Computed values

When Mo2 N3 Ta1 [No. 189] is calculated with MACE-MPA-0 (machine-learned potential), the volume per atom is 10.3 Å³ per atom.

When zinc silicon nitride [No. 156] (at 4.5 GPa) is calculated with PET-OMAD-S+D3(BJ) (machine-learned potential), the volume per atom is 10.0 Å³ per atom.

In experiments on unstrained InN (P63mc), the volume is 15.39 Å³/atom (diffraction). When indium nitride (+4.5% biaxial strain in the (0001) plane) is calculated with TPSS, the volume per atom is 16.7 Å³ per atom.

Measurements on LaH2 (Fm-3m) at ambient pressure find a volume of 15.09 Å³/atom (diffraction). We ran r²SCAN on fluorite-type LaH2 [Fm-3m] (at 2.5 GPa) and found that its volume per atom is 14.6 Å³ per atom.

We ran PBEsol on AlBAs2 [P-4m2] (remark: doubtful) and found that its volume per atom is 18.0 Å³ per atom.

Measurements on CuScO2 (R-3m) find a volume of 12.75 Å³/atom (diffraction). When 3R-copper scandium oxide is calculated with BLYP, the volume per atom is 13.5 Å³ per atom.

Experimentally, NaCl (Fm-3m) at ambient pressure has a volume of 21.99 Å³/atom (293 K, diffraction). When sodium chloride (at 6 GPa) is calculated with PBEsol, the volume per atom is 18.7 Å³ per atom.

We ran PBEsol on ordered Ga0.5Al0.5N [No. 123] (-1.5% uniaxial strain along [110]) and found that its volume per atom is 8.8 Å³ per atom.

We ran r²SCAN on Ti2CSn MAX phase [P63/mmc] and found that its volume per atom is 14.9 Å³ per atom.

We ran PBE on MgHg2Te3 [I-4m2] and found that its volume per atom is 35.9 Å³ per atom.

We ran LDA on sodium indate [No. 166] and found that its volume per atom is 12.0 Å³ per atom.

Experimentally, PbS (Fm-3m) has a volume of 25.98 Å³/atom (200 K, diffraction). When galena (PbS) [Fm-3m] is calculated with r²SCAN, the volume per atom is 26.7 Å³ per atom.

We ran PET-MAD-S 1.6+D3(BJ) (machine-learned potential) on ordered Sc0.5Al0.5N [No. 156] and found that its volume per atom is 12.3 Å³ per atom.

Experimentally, VH2 (Fm-3m) has a volume of 6.49 Å³/atom (diffraction). When gamma-vanadium dihydride [No. 225] is calculated with MACE-MPA-0 (machine-learned potential), the volume per atom is 6.2 Å³ per atom.

Experiment gives TaN (P-6m2) a volume of 10.78 Å³/atom (diffraction). We ran PBEsol on WC-type tantalum nitride and found that its volume per atom is 10.6 Å³ per atom.

When Fe1 Sb1 V1 [No. 216] (at 2 GPa) is calculated with LDA, the volume per atom is 15.2 Å³ per atom.